Computed values

When Ga<sub>3</sub>InN<sub>3</sub>As (space group P3m1, #156) (+1.2% uniaxial strain along [0001]) is calculated with MS2, the N(E) within ~0.2 eV of E<sub>F</sub> is 0.115 states/eV per atom.

When TiO2-II (space group Pbcn) (+1.6% uniaxial strain along [001]) is calculated with GW (G0W0@PBE), the calculated minimum direct energy gap is 3.955 eV. When unstrained TiO2 (anatase, I41/amd) is measured, the smallest direct gap is 3.5 eV.

We ran GW (G0W0@PBE) on zinc-blende SnC (space group F-43m) and found that its calculated minimum direct energy gap is 1.027 eV.

When AlB2-type tantalum diboride is calculated with DFT (r2SCAN), the Debye temperature Θ<sub>D</sub> from the average sound velocity is 649.9 K. Experiment gives it a Debye temperature of 452 K (calorimetric, low-temperature heat capacity).

When WMoTe4 (space group P-6m2) (at 3 GPa) is calculated with r2SCAN+rVV10, the average electron effective mass is 0.42 m_e.

We ran TPSS on Pb2SSe (space group P4/mmm) (remark: without LO-TO splitting) and found that its top zone-centre optical mode is 95 cm⁻¹.

We ran CHGNet 0.3.0 (machine-learned potential) on trigonal Te (space group P3121) (+2% biaxial strain in the (0001) plane) (remark: doubtful: it relaxed to a cell whose proportions differ from the given one's by over 8%; without LO-TO splitting) and found that its top zone-centre optical mode is 138 cm⁻¹. Experiment gives unstrained Te (P3121) a highest zone-centre phonon of 141.2 cm⁻¹ (powder, Raman).

When CaTi4P6O24 (space group R-3) (+0.75% uniaxial strain along [0001]) is calculated with DFT (PBEsol), the a-axis length is 8.436 Å, the c lattice constant is 22.09 Å, the theoretical density is 2.933 g cm⁻³, the average nearest-neighbor distance is 1.603 Å, the minimum first-shell distance around Ca is 2.422 Å and the first-shell Ca bond distance (max.) is 2.422 Å. Measurements on unstrained CaTi4P6O24 (NaSiCON type, R-3) find a = 8.375, c = 22.061 Å.

When Hf<sub>2</sub>SrBaO<sub>6</sub> (space group P4/mmm, #123) is calculated with MACE-MPA-0 (machine-learned potential), the enthalpy of formation is -3.52 eV atom⁻¹.

When rhombohedral antimony selenide (space group R-3m, #166) is calculated with r2SCAN+rVV10, the lowest zone-center optical phonon frequency (negative if imaginary) is 50.78 cm⁻¹.

We ran SCAN on ordered Sn<sub>0.5</sub>Si<sub>0.5</sub>O<sub>2</sub> (space group Pmma, #51) and found that its average electron effective mass is 0.54 m_e.

When rock-salt calcium selenide (space group Fm-3m, #225) is calculated with GLLB-SC, the orientationally averaged effective hole mass (harmonic average) is 0.491 m_e.

We ran DFT (PBEsol) on TaSiCSn (space group Pmm2, #25) and found that its lowest zone-center optical phonon frequency (negative if imaginary) is 76.22 cm⁻¹.

When Ga<sub>2</sub>BiN<sub>3</sub> (space group Cm, #8) is calculated with PET-MAD-S 1.6 (machine-learned potential), the B<sub>0</sub> is 123 GPa.

When Mg5SSe3Te (space group Imm2) is calculated with DFT (r2SCAN), the enthalpy of formation is -1.40 eV atom⁻¹.

When NbRuBa<sub>2</sub>O<sub>6</sub> (space group P4/mmm, #123) (at 1.5 GPa) is calculated with DFT (r2SCAN), the calculated band-gap energy is 0.00 eV.